First-principles data

1. Rb2Ba2BiI3 (space group R-3m, rhombohedral): an optimally tuned hybrid with spin-orbit coupling calculated bandgap energy 1.92 eV
2. zincblende magnesium sulfide: r²SCAN+rVV10 volume 22.4 Å³/atom; vs measured: MgS (Fm-3m): volume 17.61 Å³/atom (diffraction)
3. thallium(III) fluoride (space group R-3c, rhombohedral): r2SCAN calculated minimum direct band gap 2.40 eV
4. CaPoF6 (space group P4_2/m, tetragonal): HSE06 volume 14.3 Å³/atom
5. Co2CrSbO6 (space group R3): r²SCAN+U calculated bandgap energy 2.39 eV
6. silver iron sulfide (space group Pmc2_1, orthorhombic): r²SCAN+rVV10 formation energy -0.41 eV atom⁻¹
7. GeV2O6 (space group Pnnm, orthorhombic): r2SCAN maximum local magnetic moment 0.72 μB, magnetization 0.00 T, energy gain of the FM state over the most stable alternative spin configuration -9.5 meV per magnetic atom
8. iron tetrafluoride (space group I4_1md, tetragonal): PBE density 3.26 g/cm^3, formation energy with respect to competing phases 12 meV atom⁻¹, atomisation energy per atom 3.83 eV atom⁻¹
9. Tl2Ag2SnTe4 (space group Ibam): r²SCAN+rVV10 volume 31.6 Å³/atom
10. Tl2Au2P2Se6 (space group C2/m, monoclinic): r²SCAN+rVV10 density 7.11 g/cm^3, formation energy with respect to competing phases -9 meV atom⁻¹, atomisation energy per atom 3.22 eV atom⁻¹
11. Na3Sc(BO3)2 (space group P-1): r2SCAN density 2.90 g/cm^3, formation energy with respect to competing phases 7 meV atom⁻¹, atomisation energy per atom 5.73 eV atom⁻¹
12. LaIrGe (space group Pnma), no spin: r2SCAN volume 20.4 Å³/atom
13. potassium tetrachloroferrate(III) (space group F-43m, cubic): r²SCAN+rVV10 formation energy -1.43 eV atom⁻¹
14. LaCo4Ni5Zn4 (space group I4/mcm): r2SCAN formation energy -0.15 eV atom⁻¹
15. CuWO3F2 (space group P2_1/m, monoclinic): r2SCAN maximum local magnetic moment 0.74 μB, magnetization 0.00 T, energy gain of the FM state over the most stable alternative spin configuration -2 meV per magnetic atom
16. hexagonal elpasolite Cs2NaAlF6: r2SCAN calculated bandgap energy 7.97 eV
17. La2SeS2 (space group Pnma, orthorhombic): HSE06 volume 25.9 Å³/atom
18. Rb2MoI2Cl4 (space group I4/mmm): r²SCAN+U+rVV10 volume 32.4 Å³/atom
19. ZrCrSi (space group P4/nmm, tetragonal): PBE shear modulus 60 GPa, modulus of elasticity 155 GPa
20. RbKAu2Te2 (space group P-3m1): r²SCAN+rVV10 density 6.76 g/cm^3, formation energy with respect to competing phases 2 meV atom⁻¹, atomisation energy per atom 3.11 eV atom⁻¹, total density of states (TDOS) at E_F 0.02 per eV per atom
21. PbGd2Se4 (space group I-42d, tetragonal): r2SCAN formation energy -1.67 eV atom⁻¹
22. Mn2Fe3VO8 (space group C2/m): r²SCAN+U net spin moment 0.50 μ_B/atom
23. K3I2BrF10 (space group Cmmm, orthorhombic): PBE volume 28.7 Å³/atom
24. Bi3AsO6 (space group R-3m, rhombohedral): r2SCAN formation energy -1.26 eV atom⁻¹